Formula & Symmetry & System & Method & Remark & Result & lab value \\
\hline
InCdBiBr2Cl4 & C2 & - & hybrid DFT (HSE06) & - & calculated bandgap energy 3.82 eV & - \\
ScSnTe & P4/nmm & at a pressure of 4 GPa & DFT (LDA) & - & calculated bandgap energy 0.00 eV & - \\
Rb2ScInI4Br2 & P-1 & - & SevenNet-l3i5 (machine-learned potential) & - & mean atomic volume 43.7 A^3/atom & - \\
quartz-type GeO2 & - & +3% equibiaxial strain in (0001) & DFT (PBEsol) & without LO-TO splitting & highest phonon wavenumber at q = 0 (without LO–TO splitting) 908 1/cm & unstrained GeO2 (P3121): highest zone-centre phonon 960 cm⁻¹ (Raman) \\
WMo2Mn & F-43m & - & hybrid DFT (HSE06) & - & calculated bandgap energy 0.00 eV & - \\
Pb3O4 & Pbam & +3% uniaxial strain along [010] & DFT (PBEsol) & without LO-TO splitting & highest phonon wavenumber at q = 0 (without LO–TO splitting) 486 1/cm & unstrained Pb3O4 (minium, P42/mbc): highest zone-centre phonon 548 cm⁻¹ (powder, 295 K, micro-Raman) \\
V5Fe & Cmmm & - & SevenNet-0 (machine-learned potential) & without LO-TO splitting & highest phonon wavenumber at q = 0 (without LO–TO splitting) 265 1/cm & - \\
NaLi2KI4 & I-42m & - & mBEEF & - & effective mass of electrons 0.42 mₑ & - \\
pyrite-type PtN2 & - & ε_[001] = +1.5%, uniaxial & MACE-MPA-0 (machine-learned potential) & - & energy relative to the unstrained structure 2.862 meV atom⁻¹; applied uniaxial stress (σ > 0 for tension) 6.183 GPa & - \\
MgPbBr4 & P2/m & - & HSE06+D3(BJ) & - & calculated bandgap energy 3.70 eV & - \\
RbVTe3 & C222_1 & - & vdW-DF-cx & doubtful: it includes the strain energy of another functional's geometry & E_f -0.54 eV atom⁻¹ & - \\
H2GaCl5 & P1 & - & r2SCAN+D3(BJ) & doubtful & hole effective mass mh* harmonically averaged over directions 2.489 mₑ & - \\